DFT (PBEsol) run on BaLa2ZnS5 in No. 140 finished: net magnetic moment μ = 0.0 μ_B/atom
DFT (r2SCAN) run on InTi2O5 in C2/m finished: net magnetic moment μ = 0.0 μ_B/atom
DFT (PBEsol) run on Zr3InN in No. 221 finished: net magnetic moment μ = 0.0 μ_B/atom
hybrid DFT (HSE06) run on Ge2TeSe in No. 160 finished: net magnetic moment μ = 0.0 μ_B/atom
DFT (r2SCAN) run on DyPd2Sn in No. 225 (remark: 4f moments left out) finished: net magnetic moment μ = 0.0 μ_B/atom
r²SCAN+U run on CoV2O6 in No. 60 (remark: the magnetic order is undecided) finished: net magnetic moment μ = 0.3 μ_B/atom; vs observed: CoV2O6 (P-1): saturation moment per atom = 0.3556 μB (single crystal, in a saturating field, magnetisation)
r²SCAN+rVV10 run on TiTe in P63/mmc finished: net magnetic moment μ = 0.0 μ_B/atom
r²SCAN+rVV10 run on Ba4GaSb3O12 in No. 166 finished: net magnetic moment μ = 0.0 μ_B/atom
DFT (PBEsol) run on ScMoC2 in R-3m finished: net magnetic moment μ = 0.0 μ_B/atom
DFT (r2SCAN) run on Sm4Ti3O12 in No. 148 (remark: 4f moments left out) finished: net magnetic moment μ = 0.0 μ_B/atom
DFT (r2SCAN) run on AuSi2Sb3 in No. 9 finished: net magnetic moment μ = 0.0 μ_B/atom
r²SCAN+U run on CoVO4 in No. 9 finished: net magnetic moment μ = 0.0 μ_B/atom
DFT (PBEsol) run on Sc3S4 in Cmmm finished: net magnetic moment μ = 0.0 μ_B/atom
hybrid DFT (HSE06) run on Ce3N4 in No. 220 finished: net magnetic moment μ = 0.0 μ_B/atom
hybrid DFT (HSE06) run on BeAlB in No. 216 finished: net magnetic moment μ = 0.0 μ_B/atom
DFT (r2SCAN) run on LaTa2O5N in No. 4 finished: net magnetic moment μ = 0.0 μ_B/atom
DFT (r2SCAN) run on Rb2CdZn2Sn2Sb6 in No. 121 finished: net magnetic moment μ = 0.0 μ_B/atom
DFT (r2SCAN) run on CdSc4InO8 in No. 216 finished: net magnetic moment μ = 0.0 μ_B/atom
r²SCAN+rVV10 run on HfZrCl8 in No. 3 finished: net magnetic moment μ = 0.0 μ_B/atom
r²SCAN+rVV10 run on beta-SiB3 finished: net magnetic moment μ = 0.0 μ_B/atom
DFT (r2SCAN) run on KP3 in No. 1 finished: net magnetic moment μ = 0.0 μ_B/atom
r²SCAN+rVV10 run on Rb2BeSnTe4 in No. 15 finished: net magnetic moment μ = 0.0 μ_B/atom
r²SCAN+U run on Ca2CrVO6 in P21/c finished: net magnetic moment μ = 0.0 μ_B/atom
DFT (r2SCAN) run on K2GeH2 in No. 2 finished: net magnetic moment μ = 0.0 μ_B/atom